When InAsS (P2_1/m, No. 11) (ε_[100] = +2.4%, uniaxial) is calculated with DFT-r2SCAN (remark: without LO-TO splitting), the highest zone-center phonon is 296 cm-1. We ran DFT-PBEsol on Ti2MoPd3Ge3 (Amm2) and found that its bulk modulus is 183 GPa. When SnC2N2O2 (P-1, No. 2) is calculated with rVV10, the formation energy is -0.61 eV/atom. We ran DFT-r2SCAN on Y2Zn2Te (P-6m2, No. 187) (remark: doubtful: two programs disagree under PBEsol) and found that its Drude plasma energy (along c) is 1.953 eV. We ran HSE06+D3(BJ) on GeSnS2Se2 (Cm) (on the lattice of ZrSnS2Se2) and found that its calculated band gap is 1.13 eV. We ran DFT-r2SCAN on LaScAg2F8 (I4/mmm) and found that its formation energy is -3.24 eV/atom. When SnSi7 (P-43m) is calculated with DFT-r2SCAN, the highest zone-centre vibration of the computed cell is 486.3 cm⁻¹ and the energy of mixing from Si and Sn in the Fd-3m structure is 80.39 meV/atom. When CuAl (Pmmn, No. 59) is calculated with DFT-PBEsol, the density of states within about 0.4 eV of the Fermi level is 0.264 states/eV per atom, the shear modulus (Hill average) is 50.47 GPa, the Young's modulus (Hill average) is 133.0 GPa, the highest zone-centre vibration of the computed cell is 342.9 cm⁻¹, the Poisson's ratio (Hill average) is 0.317 and the longitudinal speed of sound in a polycrystal is 5.759 km/s. As measured, CuAl (C2/m) has a Young's modulus of 155 GPa.